First-principles data

When K3Ni2O4 (Cmcm) is measured, the volume is 16.02 Å³/atom (diffraction).
Task: estimate the r2SCAN+U result for K3Ni2O4 (space group #63).
Answer: volume 15.9 Å³ per atom

Task: estimate the r2SCAN+rVV10 result for Nb3Te2 (space group I4/mmm).
Answer: shear modulus 32 GPa and Young's modulus 84 GPa

Task: estimate the the study of adsorption in HSE06+D4 (starting from r2SCAN's structures) result for the (0001) PtAu2 surface (space group #164).
Answer: adsorption energy of H by HSE06+D4 -0.01 eV, adsorption energy of CO by HSE06+D4 -0.55 eV and adsorption energy of H less that of CO by HSE06+D4 0.54 eV

Task: estimate the r2SCAN+rVV10 result for the (01-15) Ho4Se3 surface (space group #166).
Answer: surface energy 0.86 J/m²

Q: What does HSEsol give for LiAg7Mg16Ga8Te32 (space group #121)?
A: The computed band gap is 2.18 eV.

Q: What does r2SCAN+rVV10 give for Na2Mn2S3 (space group #15)?
A: The elongation of the equilibrium shape is 1.12, the flatness of the equilibrium shape is 1.148, the share of the equilibrium shape on its main form of face is 28 %, the mean surface energy of the equilibrium shape is 0.57 J/m², the formation energy of a 5 nm particle is -1.138 eV per atom and the sphericity of the equilibrium shape is 0.90.

Q: What does r²SCAN give for LiBaN (space group #62)?
A: The bulk modulus is 44 GPa.

Q: What does r²SCAN give for GdV2O4 (space group I41/amd)?
A: The energy of formation is -2.92 eV per atom.

Task: estimate the HSE06 result for K3Tl3SnO8 (space group R-3m).
Answer: computed least direct gap 2.42 eV and computed band gap with spin-orbit coupling 2.29 eV

Task: estimate the RPBE result for the (110) Ni3Zn22 surface (space group #12) (remark: relaxed again to a volume 9% larger than its try's).
Answer: adsorption energy of CO by RPBE -1.16 eV

Task: estimate the HSE06 result for Ho2MgO4 (space group #227).
Answer: density 7.04 g/cm³ and energy above competing phases 173 meV/atom

Q: What does r²SCAN give for Pu3Co (space group #63)?
A: The net moment is 0.00 μB per atom.